1. CaNi4Sb2 (100) surface (No. 140), 7.6 Å film: HSE06 (remark: doubtful: it includes the strain energy of another functional's geometry) surface energy γ 1.29 J/m²
2. SrPdSb (P63/mmc), neutral Sb interstitial, 24-atom cell: r²SCAN (remark: doubtful) electronic DOS in a window of about ±0.4 eV centered on the Fermi energy 0.339 states/eV per atom
3. Y3Zn2Si4 (No. 12), neutral yttrium on the zinc site, 27-atom cell: HISS electronic DOS in a window of about ±0.4 eV centered on the Fermi energy 0.268 states/eV per atom
4. Al3B2P4As (010) surface (No. 8), 3.6 Å film: PBEsol+D3(BJ) ionization potential 5.60 eV
5. ordered Sc0.4In0.4Ga0.2N (010) surface (No. 71), 4.6 Å film: sX-LDA computed VBM–CBM gap 1.50 eV
6. TlFeSe2 (100) surface (No. 12), 5.1 Å film: HSE06 (remark: doubtful) ionization potential 4.71 eV
7. Zr3O (11-20) surface (No. 182), 8.4 Å film: HSE06 work function Φ 3.32 eV
8. Ir3Sn4 (No. 166): r²SCAN average volume per atom 20.3 A^3/atom
9. Sb2SeTe2 (P21/m), sheet, 3 layers: TASK computed VBM–CBM gap 0.76 eV [lab value: bulk Sb2SeTe2 (alloy, R-3m): band gap 0.38 eV (4.2 K, infrared transmission)]
10. Nb3Ru7Ir2 (No. 115), neutral iridium-site vacancy, 48-atom cell: r²SCAN average outward displacement of the defect's nearest neighbors -0.027 Å, displacement d_max of the most displaced host atom 0.047 Å
11. Hf5Ru6Sn (No. 71): PET-OMAD-S (machine-learned potential) bulk modulus K 198 GPa
12. MoO2 (311) surface (No. 225), 8.9 Å film: TASK net spin moment 0.67 μB/atom
13. Sn4SeS4 (No. 87): PBEsol E_form -0.42 eV per atom
14. CsMg2Zn2As3 (P-4m2), neutral Ar interstitial, 32-atom cell, from the pure elements: PET-OMat-S (machine-learned potential) E_f 2.02 eV
15. Ca5Mg (No. 123): SevenNet-l3i5 (machine-learned potential) (remark: doubtful: it relaxed to a cell whose proportions differ from the given one's by over 8%) arithmetic mean of the Voigt and Reuss shear moduli 7.47 GPa, polycrystalline Young's modulus (Hill) 19.67 GPa, C11 29.18 GPa, C12 10.10 GPa, C13 15.75 GPa, C33 20.14 GPa
16. KBa4Bi3O (No. 140), neutral barium-site vacancy (site 2 of 2), 36-atom cell: r²SCAN+rVV10 total magnetic moment per cell 2 Bohr magnetons, largest single-site spin moment (m_max) 0.177 Bohr magnetons